Computed values

[DFT-HSE06] Tl2Cu2HfSe4 (C2/m): computed VBM–CBM gap = 1.1 eV
[DFT-HSE06] 2H-AuAlO2 (P63/mmc): computed VBM–CBM gap = 1.8 eV
[DFT-PBEsol] Sr-Rh-Sn compound SrRhSn (P4/nmm), (100) slab, 11.2 Å thick: computed VBM–CBM gap = 0.0 eV
[DFT-r2SCAN] La₄N₂O₃ (C2/m): computed VBM–CBM gap = 1.9 eV
[PBEsol+D3] RbSnCl3 (Amm2): computed VBM–CBM gap = 0.7 eV
[DFT-HSE06] LaSF(11-20) surface (P-6m2), 16.4 Å thick: computed VBM–CBM gap = 2.7 eV [experiment: bulk LaSF (P4/nmm): band gap 2.71 eV (powder, diffuse reflectance)]
[DFT-HSE06] Ni-Cu-Al-In compound Ni₂Cu₃AlIn₄ (Cm): computed VBM–CBM gap = 0.0 eV
[DFT-r2SCAN] Cd₄S₃Se (Cm): computed VBM–CBM gap = 1.2 eV
[DFT-r2SCAN] yttrium tin germanide (Y₃Sn₃Ge) (Cmcm): computed VBM–CBM gap = 0.0 eV
[DFT-HSE06] Pt-Sn compound Pt₃Sn₂ (Pnma), (110) slab, 8.9 Å thick: computed VBM–CBM gap = 0.0 eV
[DFT-HSE06] Hf-Nb-Ru compound Hf₅NbRu₆ (Immm): computed VBM–CBM gap = 0.0 eV
[r²SCAN+SOC] SrGa5 (P6/mmm): computed VBM–CBM gap = 0.0 eV